Simulation summary

Compound & Symmetry & Case & Functional & Remark & Result & expt. \\
\hline
cubic titanium arsenide & Fm$\bar{3}$m & - & r2SCAN & - & E$_{coh}$ per atom 4.73 eV atom⁻¹ & - \\
rhombohedral Li$_{2}$SnTeO$_{6}$ & R3 & - & r2SCAN & - & volume 10.3 A^3/atom & Li2SnTeO6 (Pnn2): volume = 10.89 Å³/atom (diffraction) \\
orthorhombic Tl$_{2}$Te$_{2}$Br & Immm & - & r2SCAN+rVV10 & - & lowest plasma energy E$_{p}$ over electric-field directions 0.16 eV; flat-surface absorptance averaged over the solar spectrum 41 %; negative of the ratio of the real to the imaginary part of the permittivity at 633 nm 0.77; optical reflectivity at a wavelength of 633 nm 67 %; reflectance difference between polarizations at 633 nm 61 points & - \\
orthorhombic RbF$_{3}$ & Pnnm & - & r2SCAN+rVV10 & - & K$_{0}$ 17 GPa & - \\
tetragonal CaCl$_{2}$F$_{12}$ & P4/nbm & - & HSE06 & - & theoretical bandgap 3.73 eV & - \\
monoclinic LaBiNb$_{2}$O$_{8}$ & C2 & - & PBEsol & - & ΔH$_{f}$ -2.69 eV atom⁻¹ & - \\
Y2Zr3O9 & P1 & - & r2SCAN & without LO-TO splitting & highest Γ-point phonon frequency 685 cm-1 & - \\
RbNbO2 & P63/mmc & - & r2SCAN+rVV10 & - & ΔH$_{f}$ -2.27 eV atom⁻¹ & - \\
chalcopyrite zinc silicon phosphide & - & - & r2SCAN+rVV10, averaged at 300 K & - & avg. m$_{h}$* 0.46 m0 & hole mass = 0.4 m_e \\
orthorhombic NaSrSb & Pnma & - & HSE06+D3 & - & theoretical bandgap 1.62 eV & - \\
orthorhombic KBeB$_{3}$N$_{4}$ & Pmma & temperature: 300 & Boltzmann equation in PBEsol & - & isotropic average of κ$_{ph}$ at room temperature from the Peierls-Boltzmann equation at the PBEsol level 21.23 W/(m·K); smallest eigenvalue of κ$_{lat}$ (PBEsol, phonon BTE, T = 300 K) 2.10 W/(m·K); ratio of highest to lowest directional lattice thermal conductivity at room temperature from the Boltzmann transport equation with PBEsol 14.9; PBEsol-BTE average phonon linewidth normalized by frequency at room temperature 3.9 %; coherence fraction κ$_{C}$/κ$_{L}$ at room temperature (PBEsol, BTE) 1 % & - \\
tetragonal Pd$_{2}$CuHg & I4/mmm & - & r2SCAN & - & volume 15.4 A^3/atom & - \\
Mn2RuRh & Fm-3m & - & r2SCAN & - & calculated density 9.56 g/cc; E$_{coh}$ per atom 4.80 eV atom⁻¹; total DOS at the Fermi energy 0.60 per eV per atom & - \\
NaLiPb2 & R-3m & - & r2SCAN+rVV10 & - & theoretical bandgap 0.00 eV & - \\
trigonal ZrICl & P3m1 & - & PBE+D3 & - & calculated density 5.54 g/cc; total DOS at the Fermi energy 0.41 per eV per atom & - \\
LiLuMgN2 & P3m1 & - & r2SCAN & - & calculated density 6.83 g/cc; E$_{compound}$ − E$_{competing}$ phases 28 meV/atom; E$_{coh}$ per atom 4.71 eV atom⁻¹ & - \\
rhombohedral potassium borohydride & R3m & - & r2SCAN & - & highest piezoelectric coupling k² for thickness-shear vibration 17.7 % & - \\
hexagonal YCuSi & P$\bar{6}$m2 & - & r2SCAN & - & r2SCAN resistivity of a square wire of width 8 nm at room temperature 35.2 μΩ-cm & - \\
orthorhombic Na$_{3}$Dy$_{2}$(BO$_{3}$)$_{3}$ & Amm2 & - & r2SCAN & 4f moments left out & net magnetic moment μ 0.00 Bohr magnetons per atom & - \\
Mg2RuGe & F-43m & - & r2SCAN & - & calculated density 5.96 g/cc; E$_{compound}$ − E$_{competing}$ phases 292 meV/atom; E$_{coh}$ per atom 3.41 eV atom⁻¹; total DOS at the Fermi energy 0.64 per eV per atom & - \\
cubic Lu$_{2}$IrPd & Fm$\bar{3}$m & - & r2SCAN & - & lowest principal value of ρ$_{e}$-ph at room temperature from the r2SCAN functional 5.75 μΩ-cm; maximum-to-minimum directional resistivity ratio from the r²SCAN functional 1; r2SCAN electron-phonon resistivity at 77 K in the Ziman approximation 1.18 μΩ-cm; r2SCAN relative temperature coefficient of the electron-phonon resistivity, d(ln ρ)/dT, at room temperature 0.345 % per K; τ$_{Drude}$ (300 K, r2SCAN) 24.3 fs; Drude plasma frequency calculated with r2SCAN 5.92 eV & - \\
AuAlS2 & I-42d & - & r2SCAN & - & net magnetic moment μ 0.00 Bohr magnetons per atom & - \\
rhombohedral TlNbI$_{6}$ & R$\bar{3}$ & - & r2SCAN+rVV10 & - & minimum optical vibrational frequency 22 cm-1; highest optical phonon frequency for q → 0 including the nonanalytic term 204 cm-1 & - \\
orthorhombic bromine monochloride & Cmcm & - & r2SCAN+rVV10 & - & minimum optical vibrational frequency 29 cm-1; highest optical phonon frequency for q → 0 including the nonanalytic term 281 cm-1; total width of the hyperbolic bands 219 cm-1; lowest polar transverse optical phonon frequency ω$_{TO}$ 29 cm-1 & - \\